DFT results

Ca3Cd2La3 in R-3m by PBEsol -> volume per atom 31.3 Å³ per atom
Ta3N5 in Cmcm by PET-OMat-S (machine-learned potential) -> volume per atom 13.0 Å³ per atom [measured: volume 12.73 Å³/atom (diffraction)]
Hg2Te3Zn in Imm2 by Stillinger-Weber (force field) -> volume per atom 31.8 Å³ per atom
ScAl3N4 in P-43m by PBEsol -> volume per atom 11.4 Å³ per atom
MgO6Si2Zn in R3 by MACE-MPA-0 (machine-learned potential) -> volume per atom 9.2 Å³ per atom
C6Nb2Ta5W in Pm by PBE -> volume per atom 12.3 Å³ per atom
FH3O in Pnma by SevenNet-0+D3(BJ) (machine-learned potential) -> volume per atom 8.0 Å³ per atom [measured: volume 8.03 Å³/atom (diffraction)]
GaInSb2 in P3m1 by SevenNet-0 (machine-learned potential) -> volume per atom 33.3 Å³ per atom
Br12Cd3Cs4Pb in Im-3m by PBEsol -> volume per atom 34.7 Å³ per atom
Al3GaTi2Zr2 in P2/m by PBE -> volume per atom 17.8 Å³ per atom
Ti2HfCN2 in Imm2 by PET-MAD-S 1.6 (machine-learned potential) -> volume per atom 10.6 Å³ per atom
La2LuO6Y in Pm by LDA -> volume per atom 13.9 Å³ per atom
Si4Ge3C in Pm by PET-OMAD-S (machine-learned potential) -> volume per atom 18.1 Å³ per atom
Mn2PdNi in P4/mmm by PBEsol -> volume per atom 13.1 Å³ per atom
diantimony trisulfide in C2/m by PBE+D3(BJ) -> volume per atom 23.8 Å³ per atom [measured: Sb2S3 (Pnma): volume 24.30 Å³/atom (diffraction)]
MoSTe3W in Pmc21 by rev-vdW-DF2 -> volume per atom 23.8 Å³ per atom
PbSn in R-3m by PBEsol -> volume per atom 28.4 Å³ per atom
Co2Rh in Immm by PBEsol -> volume per atom 11.7 Å³ per atom
TiNbSi4 in F222 by PET-OMAD-S (machine-learned potential) -> volume per atom 14.1 Å³ per atom
HfN5Nb2TaZr in Imm2 by SevenNet-0 (machine-learned potential) -> volume per atom 11.5 Å³ per atom
Ta3MoW2N6 in P3 by PET-OMat-S (machine-learned potential) -> volume per atom 11.2 Å³ per atom
AgCaGeY in C2/m by PBE -> volume per atom 25.2 Å³ per atom
MoS2Se2W in Cm by SevenNet-l3i5+D3(BJ) (machine-learned potential) -> volume per atom 18.6 Å³ per atom
La3S2Te in I4/mmm by WC -> volume per atom 27.5 Å³ per atom
As3Cl3Pb2Sr2 in Cm by PBE -> volume per atom 29.3 Å³ per atom
Hf3Ta2WN6 in P-6 by PBE -> volume per atom 11.9 Å³ per atom
As2Ga6P3Sb in C2 by PET-OMAD-S (machine-learned potential) -> volume per atom 22.2 Å³ per atom
C2TiZr in R-3m by PBE -> volume per atom 11.6 Å³ per atom
O8SiSn3 in P2/m by PBE -> volume per atom 11.4 Å³ per atom
Al3GaP4 in P-43m by PET-MAD-S 1.6 (machine-learned potential) -> volume per atom 20.5 Å³ per atom
AgBrClNa in R3m by PBE -> volume per atom 24.4 Å³ per atom
4H-germanium by PBEsol -> volume per atom 23.0 Å³ per atom [measured: Ge (Fd-3m): volume 22.63 Å³/atom (diffraction)]